Computed values

1. ordered Mg$_{2}$Ge$_{0.5}$Si$_{0.5}$O$_{4}$ in No. 156: r²SCAN unit-cell parameter a 5.955 Å, lattice parameter c 4.856 Å, density ρ 3.630 g/cm3, mean nearest-neighbour (NN) spacing 1.802 Å, shortest Si–X distance (X in the first shell) 1.625 Å, longest Si bond length in the first coordination shell 1.656 Å
2. C$_{7}$Si in No. 215: PBE static ε$_{r}$ 7.1
3. ordered GaSe$_{0.5}$S$_{0.5}$ in No. 156, at 4.5 GPa: LDA electron effective mass m* 0.32 mₑ
4. LaAgTi$_{2}$O$_{6}$ (lanthanum silver titanium oxide) in No. 123, +1.2% biaxial strain in the (001) plane: PBEsol+U (remark: doubtful) electron effective mass m* 0.71 mₑ
5. CGe$_{3}$Si$_{3}$Sn in No. 25, -3.6% biaxial strain in the (001) plane: GFN1-xTB (tight binding) average volume per atom 19.4 Å^3/atom
6. antifluorite Li2Te in Fm-3m, +2.25% uniaxial strain along [001]: PBE average volume per atom 23.3 Å^3/atom; vs experimental value: unstrained Li2Te (Fm-3m): volume = 22.93 Å³/atom (diffraction)
7. ordered Ga$_{0.6}$Al$_{0.4}$Sb in No. 160, at 6 GPa: rVV10 computed electronic band gap 0.47 eV; vs experimental value: Ga0.6Al0.4Sb (alloy, F-43m): band gap = 1.16 eV (300 K, cast ingot, p-type 8.6e17 to 2.8e18 cm-3, optical)
8. ReVS3Se in P3m1, #156: PBE+D3(BJ) formation enthalpy -0.66 eV atom⁻¹
9. NiCu$_{7}$ intermetallic in No. 65: MACE-MPA-0 (machine-learned potential) (remark: without LO-TO splitting) highest optical phonon frequency at Γ 245 cm-1
10. ordered MnSe$_{0.5}$Te$_{0.5}$ in No. 156: PBE (remark: not the ground state) lowest zone-centre optic mode frequency (negative when imaginary) 44.40 cm-1
11. half-Heusler CoNbSb in No. 216, +0.8% biaxial strain in the (001) plane: r²SCAN average volume per atom 17.6 Å^3/atom
12. TiVGe$_{4}$ (titanium vanadium germanide) in No. 22, -0.8% biaxial strain in the (001) plane: PET-OMAD-S (machine-learned potential) average volume per atom 14.7 Å^3/atom
13. CuGaCd in Pmmm, -0.75% biaxial strain in the (001) plane: PET-MAD-S 1.6 (machine-learned potential) average volume per atom 17.7 Å^3/atom
14. half-Heusler IrMnSb: PBE average volume per atom 19.0 Å^3/atom
15. Pb$_{2}$ZrRuO$_{6}$ (lead zirconium ruthenium oxide) in No. 225: PBEsol magnetic moment 0.20 μ_B/atom
16. Hf2Ta3C5 in R-3m: PBEsol compression modulus 306 GPa
17. Cd$_{2}$S$_{2}$SeZn in No. 44: PBEsol hole effective mass m$_{h}$* harmonically averaged over directions 0.248 mₑ
18. InGaAl2O6 in R3, -2.4% biaxial strain in the (10-10) plane: LDA average volume per atom 9.3 Å^3/atom
19. GeSiTi in No. 22, +1.5% uniaxial strain along [001]: PBE longest Si bond length in the first coordination shell 2.844 Å, average lateral strain -0.241 %
20. WRu intermetallic in No. 123: PBEsol average volume per atom 14.5 Å^3/atom
21. Ga$_{3}$GeSbSe$_{7}$ in No. 156: rVV10 density ρ 5.491 g/cm3, mean nearest-neighbour (NN) spacing 2.688 Å, unit-cell parameter a 3.906 Å, lattice parameter c 21.89 Å, mean Ga-site bond distance (CN = 6) 2.728 Å
22. SnMoS$_{4}$ (tin molybdenum sulfide) in No. 187, +1% biaxial strain in the (0001) plane: PBE+D3(BJ) E$_{strained}$ − E$_{unstrained}$ 2.686 meV/atom, avg. in-plane stress (+ = tension) 2.287 GPa
23. NaI (sodium iodide) in No. 225, at 1 GPa: GW (G0W0 from PBE) computed electronic band gap 5.73 eV; vs experimental value: NaI (rock salt, Fm-3m) at ambient pressure: band gap = 5.9 eV (mostly low-temperature values)
24. CHfMo$_{2}$N$_{3}$Ti in No. 156, +3.6% uniaxial strain along [1-100]: PET-OMAD-S (machine-learned potential) average volume per atom 10.5 Å^3/atom
25. ordered GaTe$_{0.5}$Se$_{0.5}$ in No. 160: rVV10 Voigt–Reuss–Hill shear modulus 16.68 GPa, isotropic Young's modulus in the Voigt–Reuss–Hill (VRH) scheme 41.96 GPa, stiffness matrix element C11 74.36 GPa, stiffness matrix element C12 20.13 GPa, stiffness matrix element C13 13.25 GPa
26. ordered MoReS$_{2.5}$Se$_{1.5}$ in No. 8: PBE+D3(BJ) average volume per atom 17.9 Å^3/atom
27. ordered MgZr$_{0.5}$Ti$_{0.5}$S$_{3}$ in No. 146, -3% uniaxial strain along [11-20]: HSEsol computed lowest direct bandgap 2.155 eV
28. N$_{4}$Si$_{2}$Zr in No. 9: r²SCAN computed lowest direct bandgap 2.352 eV
29. Ag$_{2}$SnWS$_{6}$ (silver tin tungsten sulfide) in No. 146: MACE-MPA-0 (machine-learned potential) stiffness matrix element C11 40.33 GPa, stiffness matrix element C12 41.33 GPa, stiffness matrix element C13 14.13 GPa, stiffness matrix element C33 53.43 GPa, stiffness matrix element C44 -17.99 GPa
30. LuYNi4Si4 in C2/m, +1.5% biaxial strain in the (001) plane, other dimensions held: SevenNet-l3i5 (machine-learned potential) E$_{strained}$ − E$_{unstrained}$ 6.414 meV/atom, avg. in-plane stress (+ = tension) 4.466 GPa
31. VSnSe$_{4}$ (vanadium tin selenide), sheet, -1% uniaxial strain in its plane, at right angles to a shortest lattice vector: PBEsol (remark: doubtful) spin polarization near E$_{F}$ 52.75 %, maximum site-projected spin moment 0.860 Bohr magnetons
32. CaNb2O6 in P42/mnm, -3.6% biaxial strain in the (001) plane: PBEsol electron effective mass m* 1.30 mₑ